First-principles data

[OFR2] V3PbC (Cmcm, No. 63), under 4 GPa: volume = 13.7 Å³ per atom
[LDA] rock-salt InN (Fm-3m), on the lattice of HfN: calculated smallest direct gap = 1.790 eV [experiment: unstrained InN (P63mc): band gap 0.7 eV (photoluminescence)]
[r2SCAN] NiZnAs (P4/nmm, No. 129): density = 7.686 g/cm³, mean distance to the nearest neighbour = 2.450 Å, lattice constant a = 3.941 Å, lattice constant c = 5.535 Å, shortest distance from Ni to another atom = 2.438 Å
[PBEsol] RbHSe (P21/m): hole mass (harmonic mean over directions) = 0.794 m_e, shear modulus (Hill average) = 3.54 GPa, Young's modulus (Hill average) = 9.65 GPa, Poisson's ratio (Hill average) = 0.365, longitudinal speed of sound in a polycrystal = 2.259 km/s
[PBEsol] TaNi2Al3 (P4/mmm): energy of formation = -0.54 eV per atom
[PET-OMat-S (machine-learned potential)] Rb2K2MgP2 (R-3m, No. 166): volume = 39.6 Å³ per atom
[HSE06] chalcopyrite MgGeAs2, +1.2% equibiaxial strain in (100): calculated smallest direct gap = 1.477 eV, hole mass (harmonic mean over directions) = 0.205 m_e, energy relative to the unstrained cell = 1.821 meV/atom, mean in-plane stress, positive in tension = 1.012 GPa
[r2SCAN] AuCu2GaS4 (I-42m, No. 121), +2% equibiaxial strain in (001) (remark: doubtful: two programs disagree under PBEsol): shortest distance from Ga to its first shell of neighbours = 2.288 Å, longest distance from Ga to its first shell of neighbours = 2.288 Å
[MACE-MPA-0 (machine-learned potential)] CoPtIr2Si4 (Pm, No. 6): shear modulus (Hill average) = 89.23 GPa, Young's modulus (Hill average) = 232.8 GPa, Poisson's ratio (Hill average) = 0.305, longitudinal speed of sound in a polycrystal = 5.352 km/s, transverse speed of sound in a polycrystal = 2.837 km/s, elastic Debye temperature = 391.1 K
[WC] RuIn3 (P42/mnm, No. 136), +3% equibiaxial strain in (110), other strain components zero: calculated smallest direct gap = 0.400 eV
[HSE06+D3] C16H11N3 (P-1, No. 2): calculated smallest direct gap = 2.632 eV
[LDA] C14 TaCo2, +4.5% axial strain along [11-20] at fixed cross-section: density of states within about 0.4 eV of the Fermi level = 1.511 states/eV per atom
[LDA] MnZrO3 (R3c, No. 161) (remark: doubtful: it includes the strain energy of another functional's geometry): energy of formation = -2.85 eV per atom
[mBJ] HgZnSi2O6 (P3m1): calculated smallest direct gap = 1.003 eV
[OFR2] alpha-TiPt, +1% equibiaxial strain in (100): density of states within about 0.2 eV of the Fermi level = 0.982 states/eV per atom, mean Fermi velocity = 3.176 10⁵ m/s
[HSE06] La3TiO4Cl5 (Pnma, No. 62), -3% equibiaxial strain in (100): volume = 18.9 Å³ per atom